## rhombohedral Mg2Cu3Ge (No. 166)
SG4 results
atomic volume: 14 Å³ per atom

## Sr2GaNbO6 (Fm-3m)
DD-r²SCANH+SOC results
computed minimum direct energy gap: 5.721 eV
lab value: Sr2GaNbO6 (I4/m): band gap 3.8 eV (powder, diffuse reflectance)